{"formula": "Ti2Pt2SiGe", "sg": "P-4m2, tetragonal", "case": "-0.8% isotropic strain within the (001) plane", "xc": "DFT (PBE)", "lattice constant a [Å]": 4.166, "lattice constant c [Å]": 12.01, "density [g/cm³]": 9.343, "mean distance to the nearest neighbour [Å]": 2.558, "shortest distance from Pt to its first shell of neighbours [Å]": 2.536, "longest distance from Pt to its first shell of neighbours [Å]": 2.600}
{"formula": "W8CoNiSi2", "sg": "P422, tetragonal", "case": "-1.5% isotropic strain within the (001) plane", "xc": "DFT (PBEsol)", "lattice constant a [Å]": 5.817, "lattice constant c [Å]": 4.893, "density [g/cm³]": 16.49, "mean distance to the nearest neighbour [Å]": 2.474, "shortest distance from Co to its first shell of neighbours [Å]": 2.447, "longest distance from Co to its first shell of neighbours [Å]": 2.488}
{"formula": "InCu3O2", "sg": "R-3m, rhombohedral", "xc": "DFT (PBEsol)", "lattice constant a [Å]": 5.704, "density [g/cm³]": 6.081, "mean distance to the nearest neighbour [Å]": 1.947}
{"formula": "Pb2BiTaO6", "sg": "R-3", "xc": "DFT (PBE)", "lattice constant a [Å]": 6.152, "lattice constant c [Å]": 14.21, "density [g/cm³]": 9.628, "mean distance to the nearest neighbour [Å]": 2.166, "shortest distance from O to its first shell of neighbours [Å]": 2.015, "longest distance from O to its first shell of neighbours [Å]": 2.015}
{"formula": "Nb2W2S7Se", "sg": "P3m1, trigonal", "case": "-1.5% uniaxial deformation along [1-100]", "xc": "PBE+D3(BJ)", "lattice constant a [Å]": 3.203, "lattice constant c [Å]": 24.23, "density [g/cm³]": 6.547, "mean distance to the nearest neighbour [Å]": 2.434, "shortest distance from Se to its first shell of neighbours [Å]": 2.564, "longest distance from Se to its first shell of neighbours [Å]": 2.574}
{"formula": "Hf3Ti5N8", "sg": "Pmmm", "xc": "DFT (PBE)", "lattice constant a [Å]": 4.376, "lattice constant b [Å]": 4.382, "lattice constant c [Å]": 8.765, "density [g/cm³]": 8.761, "mean distance to the nearest neighbour [Å]": 2.156}
{"formula": "HfWO5", "sg": "Pm, monoclinic", "case": "-2% isotropic strain within the (001) plane", "xc": "DFT (PBEsol)", "lattice constant a [Å]": 3.798, "lattice constant b [Å]": 3.719, "lattice constant c [Å]": 6.600, "density [g/cm³]": 7.954, "mean distance to the nearest neighbour [Å]": 1.887, "shortest distance from O to its first shell of neighbours [Å]": 1.787}
{"formula": "ordered Hf0.5Ti0.5Ge", "sg": "Pmma, orthorhombic", "case": "+2.4% isotropic strain within the (001) plane", "xc": "DFT (PBEsol)", "lattice constant a [Å]": 7.730, "lattice constant b [Å]": 3.881, "lattice constant c [Å]": 4.561, "density [g/cm³]": 9.021, "mean distance to the nearest neighbour [Å]": 2.739, "shortest distance from Ge to its first shell of neighbours [Å]": 2.739}
{"formula": "LaHfNO2", "sg": "Pmma", "xc": "r2SCAN meta-GGA", "lattice constant a [Å]": 5.942, "lattice constant b [Å]": 3.978, "lattice constant c [Å]": 5.974, "density [g/cm³]": 8.547, "mean distance to the nearest neighbour [Å]": 2.152, "shortest distance from Hf to another atom [Å]": 2.041}
{"formula": "BaSrGa4Te8", "sg": "C2, monoclinic", "case": "+0.75% uniaxial deformation along [001]", "xc": "DFT (PBEsol)", "lattice constant a [Å]": 10.62, "lattice constant b [Å]": 8.261, "lattice constant c [Å]": 10.70, "density [g/cm³]": 5.532, "mean distance to the nearest neighbour [Å]": 2.759, "shortest distance from Ga to its first shell of neighbours [Å]": 2.643}
{"formula": "antipolar orthorhombic hafnium oxide", "xc": "DFT (PBEsol)", "lattice constant a [Å]": 5.135, "lattice constant b [Å]": 5.249, "lattice constant c [Å]": 10.07, "density [g/cm³]": 10.30, "mean distance to the nearest neighbour [Å]": 2.082, "shortest distance from O to its first shell of neighbours [Å]": 2.041, "experiment": "a = 5.06, b = 10.017, c = 5.228 Å (diffraction, on the paper's own axes); HfO2 (phase not stated): density 10.108 g/cm³ (X-ray diffraction)"}
{"formula": "manganese selenide", "sg": "R-3m, rhombohedral", "xc": "DFT (PBE)", "lattice constant a [Å]": 3.823, "lattice constant c [Å]": 9.323, "density [g/cm³]": 5.653, "mean distance to the nearest neighbour [Å]": 2.699, "experiment": "MnSe (Fm-3m): density 5.55 g/cm³ (288 K)"}
{"formula": "YCo6Ni6B6", "sg": "R-3m, rhombohedral", "xc": "DFT (PBE)", "lattice constant a [Å]": 9.419, "lattice constant c [Å]": 7.356}
{"formula": "Mo4S3Se4Te", "sg": "Pm", "case": "-0.5% uniaxial strain along [010]", "xc": "PBE+D3(BJ)", "lattice constant a [Å]": 5.633, "lattice constant b [Å]": 3.239, "lattice constant c [Å]": 12.63, "density [g/cm³]": 6.653, "mean distance to the nearest neighbour [Å]": 2.468, "shortest distance from Se to its first shell of neighbours [Å]": 2.523}
{"formula": "SnHfSi2O8", "sg": "Pm, monoclinic", "case": "ordered Pm structure with 44% unlike-atom pairs", "xc": "r2SCAN meta-GGA", "lattice constant a [Å]": 4.440, "lattice constant b [Å]": 2.964, "lattice constant c [Å]": 9.095, "density [g/cm³]": 6.678, "mean distance to the nearest neighbour [Å]": 1.857}
{"formula": "Sr2SnZrO6", "sg": "P4/mmm, tetragonal", "case": "P = 3 GPa", "xc": "DFT (PBEsol)", "lattice constant a [Å]": 5.735, "lattice constant c [Å]": 4.083, "density [g/cm³]": 5.950, "mean distance to the nearest neighbour [Å]": 2.194, "shortest distance from O to its first shell of neighbours [Å]": 2.016, "longest distance from O to its first shell of neighbours [Å]": 2.042}
{"formula": "PdMnSbBi", "sg": "P3m1, trigonal", "xc": "DFT (PBEsol)", "lattice constant a [Å]": 4.179, "lattice constant c [Å]": 5.542, "density [g/cm³]": 9.747, "mean distance to the nearest neighbour [Å]": 2.730, "shortest distance from Pd to its first shell of neighbours [Å]": 2.683, "longest distance from Pd to its first shell of neighbours [Å]": 2.859}
{"formula": "KNaH4N2", "sg": "Pm, monoclinic", "case": "P = 4.5 GPa", "xc": "r2SCAN meta-GGA", "lattice constant a [Å]": 4.092, "lattice constant b [Å]": 3.412, "lattice constant c [Å]": 5.656, "density [g/cm³]": 1.980, "mean distance to the nearest neighbour [Å]": 1.399, "shortest distance from N to its first shell of neighbours [Å]": 1.021}
{"formula": "Sr2ScTaO6", "sg": "C2/c, monoclinic", "case": "+1% isotropic strain within the (001) plane", "xc": "DFT (PBEsol)", "lattice constant a [Å]": 8.058, "lattice constant b [Å]": 8.176, "lattice constant c [Å]": 7.936, "density [g/cm³]": 6.316, "mean distance to the nearest neighbour [Å]": 2.117, "shortest distance from Sc to its first shell of neighbours [Å]": 2.071}
{"formula": "NaSrP", "sg": "P-62m, hexagonal", "case": "-0.5% isotropic strain within the (0001) plane", "xc": "DFT (PBE)", "lattice constant a [Å]": 7.661, "lattice constant c [Å]": 4.508, "density [g/cm³]": 3.079, "mean distance to the nearest neighbour [Å]": 3.014, "shortest distance from Na to its first shell of neighbours [Å]": 2.918, "longest distance from Na to its first shell of neighbours [Å]": 3.564}
{"formula": "Fe5Co2", "sg": "Fmmm, orthorhombic", "xc": "DFT (PBE)", "lattice constant a [Å]": 2.837, "lattice constant b [Å]": 4.030, "lattice constant c [Å]": 28.16, "density [g/cm³]": 8.193, "mean distance to the nearest neighbour [Å]": 2.456, "shortest distance from Fe to its first shell of neighbours [Å]": 2.453}
{"formula": "BiAlO3", "sg": "R3m", "case": "-3% biaxial strain in the (0001) plane", "xc": "DFT (PBE)", "lattice constant a [Å]": 5.258, "lattice constant c [Å]": 6.858, "density [g/cm³]": 8.615, "mean distance to the nearest neighbour [Å]": 1.944, "shortest distance from Al to its first shell of neighbours [Å]": 1.854, "longest distance from Al to its first shell of neighbours [Å]": 1.956, "experiment": "unstrained BiAlO3 (perovskite, R3c): density 8.201 g/cm³ (from unit-cell volume)"}
{"formula": "InSbS3", "sg": "Cm, monoclinic", "case": "P = 0.5 GPa", "xc": "DFT (PBEsol)", "lattice constant a [Å]": 11.51, "lattice constant b [Å]": 3.824, "lattice constant c [Å]": 7.280, "density [g/cm³]": 3.786, "mean distance to the nearest neighbour [Å]": 2.440, "mean distance from the S site to its first shell of neighbours [Å]": 2.495}
{"formula": "WMoAsP", "sg": "Pmm2, orthorhombic", "case": "+3% uniaxial deformation along [010]", "xc": "DFT (PBE)", "lattice constant a [Å]": 3.253, "lattice constant b [Å]": 13.58, "lattice constant c [Å]": 5.644, "density [g/cm³]": 10.28, "mean distance to the nearest neighbour [Å]": 2.511, "shortest distance from W to its first shell of neighbours [Å]": 2.467}
{"formula": "Na7MnAs4", "sg": "P-42m, tetragonal", "case": "P = 1 GPa", "xc": "DFT (PBE)", "lattice constant a [Å]": 6.763, "lattice constant c [Å]": 6.844, "density [g/cm³]": 2.735, "mean distance to the nearest neighbour [Å]": 2.706, "mean distance from the Na site to its first shell of neighbours [Å]": 3.210}
{"formula": "SnSi5Ge6", "sg": "Cm, monoclinic", "case": "-1.2% uniaxial deformation along [100]", "xc": "DFT (PBE)", "lattice constant a [Å]": 13.21, "lattice constant b [Å]": 4.038, "lattice constant c [Å]": 11.43, "density [g/cm³]": 4.174, "mean distance to the nearest neighbour [Å]": 2.429, "shortest distance from Sn to its first shell of neighbours [Å]": 2.593}
{"formula": "AgInV2O6", "sg": "P4/mmm", "xc": "DFT (PBEsol)", "lattice constant a [Å]": 3.758, "lattice constant c [Å]": 7.554, "density [g/cm³]": 6.547, "mean distance to the nearest neighbour [Å]": 2.027}
{"formula": "dimanganese antimonide", "sg": "P4/nmm, tetragonal", "case": "nonmagnetic calculation", "xc": "DFT (PBEsol)", "lattice constant a [Å]": 3.854, "lattice constant c [Å]": 5.836, "density [g/cm³]": 8.877, "mean distance to the nearest neighbour [Å]": 2.420, "experiment": "Mn2Sb (P4/nmm): density 7 g/cm³; Mn2Sb (tetragonal, P4/nmm): a = 4.088 Å"}
{"formula": "Sr2TaSnO6", "sg": "P4/mmm", "xc": "DFT (PBE)", "lattice constant a [Å]": 4.135, "lattice constant c [Å]": 8.358, "density [g/cm³]": 6.634, "mean distance to the nearest neighbour [Å]": 2.201, "shortest distance from Ta to its first shell of neighbours [Å]": 1.963, "longest distance from Ta to its first shell of neighbours [Å]": 2.067}
{"formula": "Nb3Mo4", "sg": "C2/m, monoclinic", "xc": "r2SCAN meta-GGA", "lattice constant a [Å]": 10.22, "lattice constant b [Å]": 3.202, "lattice constant c [Å]": 7.157, "density [g/cm³]": 9.485, "mean distance to the nearest neighbour [Å]": 2.749, "β of the conventional cell [°]": 97.80}
{"formula": "lead zirconate", "sg": "Amm2, orthorhombic", "case": "-3% isotropic strain within the (100) plane", "xc": "DFT (PBEsol)", "lattice constant a [Å]": 4.202, "lattice constant b [Å]": 5.685, "lattice constant c [Å]": 5.817, "density [g/cm³]": 8.279, "mean distance to the nearest neighbour [Å]": 2.085, "shortest distance from Pb to its first shell of neighbours [Å]": 2.365, "experiment": "PbZrO3 (Amm2): a = 4.134, b = 5.89, c = 5.897 Å (diffraction, on the paper's own axes); unstrained PbZrO3 (Pbam): density 8.3 g/cm³"}
{"formula": "HfTaN2", "sg": "Amm2, orthorhombic", "xc": "DFT (PBEsol)", "lattice constant a [Å]": 5.480, "lattice constant b [Å]": 9.081, "lattice constant c [Å]": 5.248, "density [g/cm³]": 14.78, "mean distance to the nearest neighbour [Å]": 2.198, "shortest distance from Hf to its first shell of neighbours [Å]": 2.220}